Calculated properties

1. Sr₂TiSnO₆ (P4/mmm): rigid-ion Morse (force field) elastic constant C44 103.8 GPa
2. AuPd₂FeGe₂ (Pnma): PBE net magnetic moment μ 0.0 μB/atom
3. Au2BiAsO8 (C2), +3% uniaxial strain along [100]: PBE calculated band-gap energy 1.1 eV
4. tricesium arsenide (Fm3̄m), at 2 GPa: LDA GH 8.76 GPa, modulus of elasticity (Hill average) 23.79 GPa, elastic constant C11 29.71 GPa, elastic constant C12 26.88 GPa, elastic constant C44 22.89 GPa
5. HfZr₂TiO₈ (Pm), -3% biaxial strain in the (001) plane: PBEsol lattice parameter along the a axis 6.160 Å, b-axis length 3.824 Å, cell length c 9.816 Å, ρ_calc 3.856 g/cc, average nearest-neighbour interatomic distance 1.917 Å, smallest first-neighbour distance of titanium 1.774 Å
6. Sn₂Pt₂S₇Se (Cm), +1.5% uniaxial strain along [100]: optB88-vdW calculated lowest direct bandgap 1.414 eV
7. chromic chloride, freestanding sheet, +2% biaxial strain in its plane: MACE-MPA-0 (machine-learned potential) strain energy Es 4.757 meV/atom, average in-plane stress (tensile positive) 0.869 N/m
8. CdPtSe₂ (P3̄m1): PBE V/N 26 A^3/atom
9. Hf₂GeSiO₈ (P4̄m2): PET-OMat-S (machine-learned potential) V/N 24 A^3/atom
10. HfSnO₄ (I4₁/a): PBE calculated band-gap energy 3.1 eV
11. Li₄AgInSn₂ (R3̄m): PET-OMat-S (machine-learned potential) GH 13.42 GPa, modulus of elasticity (Hill average) 35.95 GPa, elastic constant C11 72.23 GPa, elastic constant C12 25.21 GPa, elastic constant C13 14.29 GPa, elastic constant C33 82.97 GPa
12. WMoSi₄ (C2/m): r2SCAN DOS near EF (about ±0.2 eV) 0.076 states/eV per atom
13. beta-gallium monoselenide, at 1.5 GPa: PET-OMAD-S+D3(BJ) (machine-learned potential) (remark: without LO-TO splitting) highest Γ-point phonon frequency 315 cm^-1 [experiment: GaSe (hexagonal layered (beta), P63/mmc) at ambient pressure: highest zone-centre phonon = 306.4 cm⁻¹ (single crystal, Raman scattering)]
14. PbSi₂ (I4/mmm), on the lattice of SnSi2: LDA DOS near EF (about ±0.2 eV) 0.436 states/eV per atom
15. Ca₂InCrO₅ (Ima2): PBE+U max. atomic spin moment ms 2.940 Bohr magnetons
16. rutile titanium(IV) oxide: GFN1-xTB (tight binding) K0 145 GPa [experiment: bulk modulus = 213.6 GPa (rutile, single crystal, 298 K, isothermal, ultrasonic)]
17. Li₄Cl₃Br (C2/m), +3% biaxial strain in the (001) plane: PBEsol+D3(BJ) calculated band-gap energy 5.3 eV
18. Bi2Se (P-3m1), +1.2% uniaxial strain along [11-20]: PBE+D3 V/N 31 A^3/atom
19. SbVTe4, sheet: PET-OMat-S (machine-learned potential) formation enthalpy -0.2 eV/atom
20. Mg₂TiSiO₆ (R3): SevenNet-0 (machine-learned potential) lowest optical phonon frequency at Γ (imaginary shown as negative) 196.7 cm^-1
21. BaSrFeBiO6 (F-43m), +1% uniaxial strain along [110]: PBEsol (remark: not the ground state) net magnetic moment μ 0.3 μB/atom
22. TaSiGe₂ (P4̄m2): r2SCAN lowest optical phonon frequency at Γ (imaginary shown as negative) 34.00 cm^-1
23. zirconium disulphide (P2₁/c): HSE06@PBE calculated band-gap energy 1.6 eV [experiment: ZrS2 (1T octahedral layered, P-3m1): band gap = 1.68 eV]
24. Zr2HfN3 (Immm): optB88-vdW DOS near EF (about ±0.2 eV) 0.320 states/eV per atom